Calculated properties

We ran r2SCAN meta-GGA on hcp cobalt and found that its density of states within about 0.2 eV of the Fermi energy is 0.803 states/eV per atom, its mean carrier speed at the Fermi energy is 3.934 10⁵ m/s, its spin polarisation in the vicinity of the Fermi level is -69.40 % and its largest single-site spin moment (m_max) is 1.806 Bohr magnetons. Experiment gives Co (P63/mmc) an ordered moment of 1.71 μB (powder, for Co). When IrNi3GeSi3 (Pm) is calculated with DFT (PBEsol), the density of states within about 0.2 eV of the Fermi energy is 0.276 states/eV per atom.